First-principles data

Formula & Symmetry & experiment & Functional & Result \\
\hline
ε-iron(III) oxide-hydroxide & - & - & PBE, unrelaxed & mean altermagnetic splitting in PBE 0.111 eV; largest altermagnetic splitting in PBE 0.54 eV; largest site moment in PBE 3.46 μB \\
ordered W0.25Mo0.75Si2 & #123 & - & r2SCAN & shear modulus 199 GPa; Young's modulus 460 GPa \\
LiLa2AuO6 & #14 & - & PBE & magnetic moment 0.00 μB/atom \\
Be3P4O13 & #92 & - & r2SCAN & magnetic moment 0.00 μB/atom \\
Li2Pd2PtO7 & #12 & - & r2SCAN & density 6.75 g/cm³; energy above competing phases 68 meV/atom; cohesive energy 4.02 eV/atom \\
TlCu4S3 & #123 & - & r2SCAN & volume 17.5 Å³/atom \\
BaCdSe2 & #62 & - & r2SCAN+rVV10 & formation energy -1.56 eV/atom \\
KMnCl3 (potassium manganese trichloride) & #62 & KMnCl3 (tetragonal perovskite): density 2.67 g/cm³ (flotation in toluene) & r2SCAN & density 2.72 g/cm³; energy above competing phases -16 meV/atom; cohesive energy 3.50 eV/atom \\
NaCuBe2As2 & P-3m1 & - & HSEsol & formation energy -0.27 eV/atom \\
FeGeN2 & #33 & - & r2SCAN & magnetic moment 0.00 μB/atom \\
HgSe & C2/c & HgSe (F-43m): formation enthalpy -10.4 kcal/mol (298 K) & optB86b-vdW & formation energy -0.11 eV/atom \\
perovskite calcium hafnium oxide & - & - & PBE & volume 13.0 Å³/atom \\
MgVICl3 & #10 & - & r2SCAN+U & magnetic moment 0.00 μB/atom \\
AlH3 (aluminium hydride) & #167 & optical gap 3.72 eV (powder, UV-vis diffuse reflectance absorption edge), density 1.48 g/cm³ & HSE06 & theoretical least direct gap 3.64 eV; density 1.50 g/cm³; energy above competing phases 6 meV/atom \\
MoCl4 (molybdenum(IV) chloride) & #2 & MoCl4 (phase not stated): density 3.2 g/cm³ & r2SCAN+U+rVV10 & density 3.21 g/cm³; energy above competing phases 35 meV/atom \\
YPt2Pb & #194 & - & r2SCAN & volume 21.1 Å³/atom \\
La4NiMn3O12 & #148 & - & r2SCAN+U & formation energy -2.92 eV/atom \\
Ti3Te & #82 & - & r2SCAN & shear modulus 42 GPa; Young's modulus 112 GPa \\
MnFe2TiS4 & #111 & - & r2SCAN & magnetic moment 0.00 μB/atom \\
Ce3AcTe2F8 & #26 & - & r2SCAN+U & volume 18.2 Å³/atom \\
Ca3Lu4Pt3 & #186 & - & PBE & density 8.71 g/cm³; energy above competing phases 61 meV/atom; cohesive energy 4.67 eV/atom; states at Fermi level 0.85 per eV per atom \\
CuMg2AlSe4 & #31 & - & HSE06 & theoretical band gap 2.79 eV \\
Mn5As3 & #193 & - & r2SCAN & density 6.31 g/cm³; cohesive energy 3.38 eV/atom; states at Fermi level 0.17 per eV per atom \\
Os2ReO6 & #136 & - & PBEsol & largest atomic moment 0.57 μB; magnetisation 0.00 T; size of the spin polarisation at Fermi level 0.0 %; lead of parallel spins over the best other order -12 meV per magnetic atom \\